Calculated properties

| Compound | Symmetry | Case | Theory | Remark | Result | experiment |
|---|---|---|---|---|---|---|
| osmium tetraoxide (OsO4) | I-42m | at a pressure of 4 GPa | HSE06+D3 | - | computed smallest valence-to-conduction band gap at the same k-point 4.539 eV; hole effective mass mh* harmonically averaged over directions 3.319 m_0 | - |
| C6F8O4 | P-1 | -1.5% [100] uniaxial strain | DFT-LDA | - | computed bandgap energy 3.01 eV | - |
| Ba2RuZnO6 | Fm-3m | - | DFT (PBEsol) | not the ground state | softest optical mode frequency at q = 0 (negative if unstable) 116.1 cm^-1 | - |
| Pd3Tl2SeS | R3m | - | MACE-MPA-0 (machine-learned potential) | - | heat of formation -0.35 eV/atom | - |
| indium orthotantalate (InTaO4) | P1 | - | DFT (PBEsol) | - | average volume per atom 12.1 Å³ per atom | InTaO4 (P2/c): volume = 11.98 Å³/atom (diffraction) |
| BaAuGa | Pnma | - | r2SCAN meta-GGA | - | DOS within ~0.4 eV of EF 0.486 states/eV per atom | - |
| Mg2PbSnSe4 | Pmm2 | - | MACE-MPA-0 (machine-learned potential) | - | softest optical mode frequency at q = 0 (negative if unstable) -65.39 cm^-1 | - |
| Zr4N | Pm-3m | - | DFT (PBEsol) | - | Poisson's ratio (Hill) 0.275; polycrystalline longitudinal elastic wave velocity vl 5.987 km s⁻¹; isotropic aggregate VS 3.337 km s⁻¹; elastic Debye temperature θD 419.3 K | - |
| V2MoS6 | P-6m2 | - | r2SCAN+rVV10 | - | DOS within ~0.2 eV of EF 0.145 states/eV per atom; spin polarisation in the vicinity of the Fermi level -74.56 %; maximum spin magnetic moment on a single atom 1.019 Bohr magnetons | - |
| Mg2Sn2P3As | C2 | - | MN15-L | - | electron band mass 0.35 m_0 | - |
| Cs2SrBe2F8 | R-3m | - | DFT (PBEsol) | - | average volume per atom 15.8 Å³ per atom | - |
| B4BiAsSb2 | Amm2 | -1.6% biaxial strain in the (001) plane | DFT (PBEsol) | - | strong optical absorption onset E_onset at 10 μm⁻¹ 2.616 eV; reflectance (589 nm) 36.64 %; n(589 nm) 4.065; 589 nm extinction coefficient 0.083; n(193 nm) 1.580; 193 nm extinction coefficient 3.292 | - |